r2SCAN+rVV10 gives PtTeCl2 [No. 2] a unit cell dimension a of 3.966 Å, a lattice parameter b of 6.757 Å, a c lattice constant of 7.719 Å, a crystal density of 6.671 g/cc, an average nearest-neighbor distance of 2.465 Å and an average interlayer distance d of 7.360 Å.
r²SCAN predicts that As_P in Rh2SrP2 [No. 139] (1/10 substitution) has a unit cell dimension a of 3.938 Å, a c lattice constant of 11.98 Å, a mean distance between the dopant and its 4 nearest neighbours of 2.495 Å and an atomic volume change ΔΩ/Ω_0 of 0.762 %.
GGA-PBEsol predicts that Ga_Sn in a sheet of tin(II) selenide (1/18 substitution) has a unit cell dimension a of 4.209 Å, a thickness between the outermost atoms of 3.004 Å, a mean distance between the dopant and its 5 nearest neighbours of 2.773 Å and a per-atom area change ΔA/A_0 of -1.115 %.
HSE06 gives CdAg2SiS2Se2 [No. 42] a unit cell dimension a of 7.959 Å, a lattice parameter b of 8.170 Å, a c lattice constant of 11.89 Å, a crystal density of 4.966 g/cc, an average nearest-neighbor distance of 2.339 Å and a separation of the closest pair of atoms of 2.143 Å.
r²SCAN predicts that Sc4As2SeS [No. 10] has a unit cell dimension a of 6.627 Å, a lattice parameter b of 3.827 Å and a c lattice constant of 6.632 Å.
r²SCAN predicts that In2ZnY [No. 123] has a unit cell dimension a of 4.465 Å and a c lattice constant of 4.487 Å.
r²SCAN predicts that Cd_Ag (site 3 of 4) in GaZn8Ag4 [No. 25] (with 12.5% cadmium) has a unit cell dimension a of 2.778 Å, a lattice parameter b of 4.393 Å, a c lattice constant of 17.00 Å, a mean distance between the dopant and its 12 nearest neighbours of 2.801 Å and an atomic volume change ΔΩ/Ω_0 of 1.074 %.
r²SCAN predicts that AlAu5Mn [No. 123] has a unit cell dimension a of 4.204 Å and a c lattice constant of 6.991 Å.
r²SCAN predicts that Zn substituting for Cd in CdHg2Te3 [Cc] (1 in 6) has a unit cell dimension a of 8.011 Å, a lattice parameter b of 13.89 Å, a c lattice constant of 8.005 Å, a mean distance between the dopant and its 4 nearest neighbours of 2.675 Å and an atomic volume change ΔΩ/Ω_0 of -1.218 %.
GGA-PBEsol gives dicobalt phosphide [No. 189] a unit cell dimension a of 5.656 Å and a c lattice constant of 3.359 Å. Experimentally, it has a = 5.722, c = 3.476 Å (X-ray powder diffraction).
r2SCAN+D3(BJ) gives TaSn4S7Se3 [P3m1] a unit cell dimension a of 3.648 Å and a c lattice constant of 30.15 Å.
r²SCAN predicts that Al6Cu2AgNi [No. 156] has a unit cell dimension a of 4.153 Å and a c lattice constant of 10.02 Å.